Al6SnAu (P4/nmm), 2 + 2 superlattice by rSCAN (remark: doubtful: the k-mesh, or the interpolation on it, may be too coarse) => average DOS within approximately ±0.4 eV of the Fermi level 0.397 states/eV per atom
AlInPBr (Pm, #6), 4 + 4 superlattice by GGA-PBEsol => theoretical density 4.221 g/cc, nearest-neighbor distance averaged over all atoms 2.505 Å, length of lattice vector a 4.651 Å, length of lattice vector b 3.969 Å, c-axis lattice parameter 21.54 Å, β angle of the conventional unit cell 90.21 deg
Ti₂SiPb (Pmmm, #47) by PBEsol+SOC (remark: doubtful: the cell's symmetry or starting geometry may have kept it from a lower structure) => average DOS within approximately ±0.4 eV of the Fermi level 0.768 states/eV per atom
Sb2SeTe2, sheet by HSE (remark: doubtful) => CBM depth below vacuum 3.96 eV
GaPO4 (C2221) by LDA => mean atomic volume 13.3 A^3/atom; vs measured: volume 13.89 Å³/atom (diffraction)
molybdenum(IV) telluride, nanosheet by HSE06@PBE (remark: doubtful: the step to a band edge, which was taken from another method's bands, may not hold here) => CBM depth below vacuum 3.32 eV
InGaS₂, nanosheet, two layers, turned 180°, S over a hollow by LAK (remark: doubtful) => ionization potential 6.73 eV
CuPt-ordered Ga₂SbAs (R3m, #160) by r²SCAN => average DOS within approximately ±0.4 eV of the Fermi level 0.025 states/eV per atom
Zr₂TaNbC₂N₂ (Pm, #6), 1 + 1 superlattice by GGA-PBEsol => average DOS within approximately ±0.4 eV of the Fermi level 0.311 states/eV per atom
Ni₂Pd₂SiGe₃ (Pm, #6), 1 + 1 superlattice by SCAN => average DOS within approximately ±0.4 eV of the Fermi level 0.304 states/eV per atom
IrO2, sheet, two layers, parallel, O over O by LDA => average DOS within approximately ±0.2 eV of the Fermi level 0.756 states/eV per atom, binding energy per unit area between the two layers 0.286 J m-2
KGeSb (P6₃mc, #186) by LDA => mean atomic volume 30.3 A^3/atom